Calculated properties

Q: What does GFN1-xTB (tight binding) give for W2S3Se (P3m1)?
A: The calculated smallest valence-to-conduction band gap at the same k-point is 1.701 eV.

Measurements on Mg0.5Zn0.5O (alloy) find a band gap of 4.5 eV (film).
Q: What does PBE0 give for MgZnO2 (R-3m) (+3% uniaxial strain along [11-20], other dimensions held)?
A: The calculated bandgap is 4.61 eV.

Task: estimate the PET-OMat-S (machine-learned potential) result for B1 BaTe ([111] axis strained uniaxially by -3%).
Answer: E_strained − E_unstrained 3.597 meV atom⁻¹ and σ_uniaxial (tensile > 0) -0.823 GPa

Task: estimate the GGA-PBE result for TiMo₆Al (Pm3̄, cubic) ([111] axis strained uniaxially by +1.5%).
Answer: atomic volume 15.7 Å³ per atom

Task: estimate the SevenNet-l3i5+D3(BJ) (machine-learned potential) result for RbLiClBr (R3m).
Answer: heat of formation -1.87 eV atom⁻¹

Experimentally, unstrained BiTe (P-3m1) has a volume of 33.94 Å³/atom (diffraction).
Q: What does GFN1-xTB (tight binding) give for BiTe (P-3m1) (+0.8% biaxial strain in the (0001) plane)?
A: The atomic volume is 31.0 Å³ per atom.

Q: What does rVV10 give for NbN (Fm-3m) (on the lattice of ZrN) (remark: without LO-TO splitting)?
A: The ω_max(Γ) is 217 1/cm.

Task: estimate the PET-OMat-S (machine-learned potential) result for Ga₃AlN₄ (P3m1, trigonal) ((0001) biaxial strain, ε = -0.5%).
Answer: E_strained − E_unstrained 0.741 meV atom⁻¹ and mean in-plane stress σ∥ (positive = tensile) -2.086 GPa